Simulation summary

Mg5P4Sr (P-3m1, No. 164) was studied in DFT (r2SCAN) (remark: without LO-TO splitting), where its highest optical phonon frequency at Γ equals 359 cm-1.

Within DFT-LDA, Ag2Au (I4/mmm, No. 139) (remark: without LO-TO splitting) is found to have a highest optical phonon frequency at Γ of 178 cm-1.

ordered WSi0.5Ge0.5 (Cmmm, No. 65) was studied in PET-OMat-S (machine-learned potential) (remark: without LO-TO splitting), where its highest optical phonon frequency at Γ equals 369 cm-1.

BiNaO6Sc2 (R3, No. 146) was studied in revPBE0+SOC (remark: without LO-TO splitting), where its highest optical phonon frequency at Γ equals 661 cm-1.

Ga2Ir2Sc (I4/mmm, No. 139) (on the lattice of LaIr2Ga2) was studied in MACE-MPA-0 (machine-learned potential) (remark: without LO-TO splitting), where its highest optical phonon frequency at Γ equals 213 cm-1.

Al3BN2P2 (P-4m2) (at 8 GPa) was studied in DFT (PBEsol) (remark: without LO-TO splitting), where its highest optical phonon frequency at Γ equals 749 cm-1.

ordered Sn0.5Ge0.5 (Cm, No. 8) was studied in DFT (r2SCAN) (remark: without LO-TO splitting), where its highest optical phonon frequency at Γ equals 240 cm-1.

CdHg5S2Se4 (P1) (-1% biaxial strain in the (001) plane) was studied in PET-MAD-S 1.6 (machine-learned potential) (remark: without LO-TO splitting), where its highest optical phonon frequency at Γ equals 261 cm-1.

Within DFT (r2SCAN), InCuHgSiS4 (I-4) (remark: without LO-TO splitting) is found to have a highest optical phonon frequency at Γ of 504 cm-1.

α-quartz GeO2 (P3_121, No. 152) (+6.75% shear strain between [1-100] and [11-20]) was studied in DFT (r2SCAN) (remark: without LO-TO splitting), where its highest optical phonon frequency at Γ equals 946 cm-1. Experiment gives unstrained GeO2 (P3121) a highest zone-centre phonon of 960 cm⁻¹ (Raman).

Within DFT (r2SCAN), Cd3HgS2Se2 (R3m, No. 160) (remark: without LO-TO splitting) is found to have a highest optical phonon frequency at Γ of 280 cm-1.

Within DFT-LDA, Ga2OTi6 (Fm-3m, No. 225) (remark: without LO-TO splitting) is found to have a highest optical phonon frequency at Γ of 538 cm-1.